Calculated properties

With GGA-PBEsol, we obtain for Cu4Mn3O8 (space group P2/m) a heat of formation of -1.18 eV per atom.
Calculations on orthorhombic calcium zirconium oxide with GGA-PBE yield a net magnetic moment μ of 0.00 μB per atom.
Measurements on FeAsO4 (P21/c) find a formation enthalpy of -899 kJ/mol, or -1.553 eV/atom (298.15 K, calorimetry). With r²SCAN+U, we obtain for iron(III) arsenate (space group P-421m) a heat of formation of -1.49 eV per atom.
Calculations on Cr3Fe2O12 (space group R32) (element: Li) with r²SCAN+U yield a computed band gap after filling with lithium of 1.05 eV.
Calculations on B3BiCa4O10 (space group Cm) with r²SCAN yield a heat of formation of -2.86 eV per atom.
Calculations on RbCo2F7 (space group P2/c) (transition: Néel) with r²SCAN+U fit to orders yield a θCW (fit to energies of magnetic configurations) of -459 K, a width of the magnon spectrum from mapping the energies of magnetic orders onto a spin model of 57 meV and a magnon velocity from energy mapping of 19.4 km s⁻¹.
Experiment gives LiMnO2 (Pmmn) a highest zone-centre phonon of 657 cm⁻¹ (powder, Raman). Calculations on o-lithium manganese dioxide with PBEsol, harmonic yield a lowest non-acoustic phonon frequency at Γ using the PBEsol functional (negative values denote imaginary modes) of 110 1/cm, a PBEsol maximum zone-center phonon frequency without the nonanalytic term of 645 1/cm, a lowest cell-doubling zone-boundary phonon frequency from PBEsol (imaginary frequencies given as negative) of 86 1/cm, a PBEsol minimum phonon frequency ω_min (negative if imaginary, otherwise set to 0) of 0 1/cm, a maximum lattice vibrational frequency at the PBEsol level of 717 1/cm and a centroid of the PBEsol phonon density of states of 349 1/cm.
With HSEsol, we obtain for sulvanite-type copper tantalum telluride a volume of 25.8 Å³/atom.
Calculations on TiGa (space group Cmcm) with r²SCAN yield a net magnetic moment μ of 0.00 μB per atom.
With r²SCAN, we obtain for AgAs2CsSi (space group Cmme) a net magnetic moment μ of 0.00 μB per atom.
With r²SCAN, we obtain for EuH3Pt5 (space group P6mm) (remark: the magnetic order is undecided) a net magnetic moment μ of 0.00 μB per atom.
Calculations on Ir2MnTi (space group Fm-3m) with r²SCAN+rVV10 yield a volume of 14.3 Å³/atom.
Calculations on Au2Gd (space group Fddd) with r²SCAN yield a largest atomic magnetic moment of 7.12 μB, a magnetization of 1.31 T, an absolute spin polarisation at the Fermi level of 14 % and a lowest energy among non-FM spin configurations, referenced to FM of 11 meV per magnetic atom.
With r²SCAN, we obtain for Rb2NaCrF5 (space group P4/mmm) a ρ of 3.67 g/cc, an E_compound − E_competing phases of 106 meV per atom and an E_coh per atom of 4.05 eV per atom.
Calculations on Al3Cu4Ta6 (space group C2/m) with GGA-PBE yield a ρ of 11.90 g/cc, an E_compound − E_competing phases of -23 meV per atom, an E_coh per atom of 5.85 eV per atom and a N(EF) of 0.60 per eV per atom.
Calculations on CuEuLuSe3 (space group Cmcm) with r²SCAN+rVV10 (remark: the magnetic order is undecided) yield a largest atomic magnetic moment of 6.87 μB, a magnetization of 0.60 T and a lowest energy among non-FM spin configurations, referenced to FM of 1 meV per magnetic atom.
Calculations on AcBiOTe2 (space group R-3m) with r²SCAN+rVV10 yield a ρ of 7.84 g/cc, an E_compound − E_competing phases of 79 meV per atom and an E_coh per atom of 4.56 eV per atom.
Calculations on Mn4O5Zn (space group I-4) with a study of an altermagnet's splitting in HSE06 (with r²SCAN+U's k-mesh correction) (remark: from a coarse k-mesh) yield a mean altermagnetic spin-splitting energy calculated with the HSE06 hybrid functional of 0.019 eV.
Calculations on ZrTi2B2O (space group Cmmm) with GGA-PBE yield a ρ of 5.61 g/cc, an E_coh per atom of 6.85 eV per atom and a N(EF) of 0.37 per eV per atom.
With HSEsol, we obtain for As2BaLi2 (space group Immm) a ρ of 4.59 g/cc and an E_compound − E_competing phases of 273 meV per atom.
With r²SCAN, we obtain for Ru2SnU2 (space group P4/mbm) a net magnetic moment μ of 0.66 μB per atom.
Calculations on Ni6O8Si (space group Fm-3m) with r²SCAN+U yield a heat of formation of -1.60 eV per atom.
With r²SCAN+rVV10, we obtain for La2N6ReTa (space group R3) an E_compound − E_competing phases of -23 meV per atom.
With r²SCAN, we obtain for RbAgPd2F6 (space group Pmn21) a largest atomic magnetic moment of 1.26 μB, a magnetization of 0.00 T and a lowest energy among non-FM spin configurations, referenced to FM of -247 meV per magnetic atom.
In experiments on HfNBr (Pmmn), the volume is 21.12 Å³/atom (diffraction). Calculations on HfNBr (space group Pmmn) with vdW-DF3-opt2 yield a volume of 21.0 Å³/atom.
Calculations on CClLaN2 (space group P21/m) with r²SCAN yield a net magnetic moment μ of 0.00 μB per atom.
Calculations on chromium(III) borate (space group C2/c) with GGA-PBE yield a ρ of 4.20 g/cc, an E_compound − E_competing phases of 73 meV per atom and an E_coh per atom of 6.05 eV per atom.
With r²SCAN, we obtain for thallium(I) perrhenate (space group Cmcm) a heat of formation of -1.63 eV per atom.
Experiment gives BaAlF5 (P212121) a volume of 13.55 Å³/atom (diffraction). With r²SCAN, we obtain for barium aluminum pentafluoride (space group P21/m) a volume of 14.0 Å³/atom.
With r²SCAN+rVV10, we obtain for Bi25O24Cl27 (space group Pm) (no spin) a ρ of 6.65 g/cc and an E_coh per atom of 3.68 eV per atom.
With r²SCAN, we obtain for rubidium aluminium sulfate (space group P-3) a volume of 13.6 Å³/atom.
As measured, LiCN (orthorhombic, Pnma) has a density of 1.025 g/cm³. Calculations on lithium cyanide (space group R3m) with r²SCAN yield a ρ of 1.48 g/cc and an E_coh per atom of 4.94 eV per atom.